According to DFT (PBEsol), GeZrO4 in Cmmm (remark: without LO-TO splitting) has a highest optical phonon frequency at Γ of 781 cm⁻¹. Measurements on GeZrO4 (I41/a) find a highest zone-centre phonon of 802 cm⁻¹ (powder, Raman spectroscopy).

According to DFT (PBE), BaSrMn2O6 in P4/mmm (remark: not the ground state) has a mean atomic volume of 12 Å³ per atom.

According to optB88-vdW, ordered Sn0.25Si0.75 in P3m1 (+1.5% shear strain between [11-20] and [0001]) has a density of states within about 0.4 eV of the Fermi energy of 0.159 states/eV per atom.

According to DFT (PBEsol), copper in Fm-3m (remark: doubtful) has an incompressibility of 176 GPa. In the lab, Cu (Fm-3m) shows a bulk modulus of 137.8 GPa.

According to DFT (PBEsol), Ni4AgCuSn2 in R3m has a mean atomic volume of 14 Å³ per atom.

According to PW91, a freestanding sheet of CdMnCl4 (+2.4% biaxial strain in its plane) has a valence band maximum below the vacuum level of 6.8 eV.

According to DFT-LDA, rutile stannic oxide in P42/mnm has a mean atomic volume of 12 Å³ per atom. In the lab, SnO2 (P42/mnm) shows a volume of 11.92 Å³/atom (diffraction).

At the DFT (PBE) level, HfMoN2 in Imm2 (-1.5% uniaxial strain along [100]) shows a first-shell N bond distance (max.) of 2.284 Å and a mean ε_trans of 0.349 %.

According to MEAM (force field), Fe2CoMn in R3m (-0.5% biaxial strain in the (0001) plane) has a mean atomic volume of 12 Å³ per atom.

At the DFT (PBE) level, SrRuO3 in I4/mcm (+1.2% biaxial strain in the (001) plane) shows a perpendicular strain ε⊥ along the (001) normal of -0.929 %.

At the LAK level, clausthalite (lead(II) selenide) (remark: doubtful: it includes the strain energy of another functional's geometry) shows a ΔHf of -0.7 eV per atom. When it is measured, the formation enthalpy is -24.6 kcal/mol (clausthalite).

According to DFT (PBE), a freestanding sheet of InCr3O4Cl4 (-1.5% biaxial strain in its plane) has a magnetization M of 0.8 Bohr magnetons per atom.

According to MACE-MPA-0 (machine-learned potential), AuAgSc2 in Fm-3m (remark: without LO-TO splitting) has a highest optical phonon frequency at Γ of 177 cm⁻¹.

According to DFT (PBE), PbZnSe2 in P3m1 has a me* of 0.37 m_e.

At the DFT (PBEsol) level, CoCu3 in Cmmm (+1% uniaxial strain along [100]) shows a lattice parameter a of 5.104 Å, a unit-cell parameter b of 7.142 Å, a unit cell dimension c of 2.454 Å, a mass per unit volume of 9.266 g/cm³, an average nearest-neighbour interatomic distance of 2.454 Å and a shortest Cu nearest-neighbour distance of 2.454 Å.

At the DFT (PBEsol) level, Ge2ZrTiO6 in Pmm2 (remark: doubtful) shows a mh* (harmonic average over directions) of 0.643 m_e.